Measurements on unstrained MgV2O4 (Fd-3m) find a volume of 10.66 Å³/atom (diffraction). Calculations on spinel MgV2O4 [Fd-3m] (+3% biaxial strain in the (001) plane) with r2SCAN (remark: not the ground state) yield an average volume per atom of 10.6 Å³ per atom.
Calculations on ZrTe2S6 [C2/m] with optB88-vdW yield an average volume per atom of 24.9 Å³ per atom.
Calculations on Cd3ZnSeTe3 [Pmm2] with r2SCAN yield an average volume per atom of 31.9 Å³ per atom.
Calculations on InGa2AlO6 [R-3] with r2SCAN+D3(BJ)-ATM yield an average volume per atom of 10.4 Å³ per atom.
With PBEsol, we obtain for SrNiSO6 [P312] an average volume per atom of 11.4 Å³ per atom.
Calculations on Zr2N2Se [P63/mmc] with HSE06 yield an average volume per atom of 15.1 Å³ per atom.
With LDA, we obtain for Pb2Sn2SeS2Te [Pmmm] an average volume per atom of 26.4 Å³ per atom.
With r2SCAN+D3(BJ), we obtain for SiSSe [Cmmm] (at 2 GPa) an average volume per atom of 22.5 Å³ per atom.
Measurements on Ba2ZnO3 (C2/c) find a volume of 17.36 Å³/atom (diffraction). Calculations on Ba2ZnO3 [Immm] with r2SCAN0 yield an average volume per atom of 17.3 Å³ per atom.
With r2SCAN, we obtain for Fe6AlGaSi4 [I4/mmm] an average volume per atom of 10.6 Å³ per atom.
With PBEsol, we obtain for InGa2BSb3P [Cm] an average volume per atom of 24.9 Å³ per atom.
Calculations on RbSrSb [P4/nmm] with HSE06 yield an average volume per atom of 46.2 Å³ per atom.
With LDA, we obtain for Cd2HgSe3 [P3m1] an average volume per atom of 27.3 Å³ per atom.
Experimentally, SnP3 (R-3m) has a volume of 20.65 Å³/atom (diffraction). Calculations on SnP3 [Pmm2] with PBEsol yield an average volume per atom of 18.7 Å³ per atom.
With MACE-MPA-0 (machine-learned potential), we obtain for Cs2KIrH6 [Fm-3m] an average volume per atom of 17.4 Å³ per atom.
With HSE06, we obtain for VWSb4 [Cm] an average volume per atom of 20.7 Å³ per atom.
With HSE06, we obtain for Y3InN [Pm-3m] an average volume per atom of 22.1 Å³ per atom.
Calculations on NbPdGa [I4mm] with PBEsol yield an average volume per atom of 15.2 Å³ per atom.
With PBEsol, we obtain for CdHg3S4 [R3m] (at 0.5 GPa) an average volume per atom of 25.0 Å³ per atom.
Calculations on 2H-AuAlO2 [P63/mmc] with N12 yield an average volume per atom of 11.0 Å³ per atom.
Calculations on Ta3Ti2 [I4/mmm] with mBEEF yield an average volume per atom of 17.0 Å³ per atom.
Calculations on Ba3Sc2Cu2O5Se2 [I4/mmm] with WC yield an average volume per atom of 17.0 Å³ per atom.
Calculations on BaSrBi2O2S3 [Cm] with r2SCAN yield an average volume per atom of 24.0 Å³ per atom.
With CHGNet 0.3.0 (machine-learned potential), we obtain for W2NiAl3 [R-3m] an average volume per atom of 14.1 Å³ per atom.
Calculations on In3IrAu2 [P4/mmm] with HSE06 yield an average volume per atom of 18.8 Å³ per atom.
With optB88-vdW, we obtain for ordered Sn0.375Ge0.375Si0.25 [P3m1] an average volume per atom of 27.6 Å³ per atom.
Calculations on SrPdTe [P-6m2] with vdW-DF3-opt1 yield an average volume per atom of 26.2 Å³ per atom.
With r2SCAN, we obtain for Be2Hg4TeSe5 [Cm] (-4.5% biaxial strain in the (001) plane) an average volume per atom of 24.1 Å³ per atom.
With SOGGA, we obtain for ordered Mg0.75Cd0.25 [Fm-3m] an average volume per atom of 21.2 Å³ per atom.
With HSE06, we obtain for LaY4Ta2O12 [Cm] an average volume per atom of 13.8 Å³ per atom.
Experiment gives Nb (Im-3m) a volume of 17.98 Å³/atom (diffraction). Calculations on bcc niobium metal with vdW-DF-cx yield an average volume per atom of 17.6 Å³ per atom.
When HfSiO4 (I41/amd) is measured, the volume is 10.73 Å³/atom (diffraction). With BLYP, we obtain for hafnium orthosilicate [P-421m] an average volume per atom of 10.6 Å³ per atom.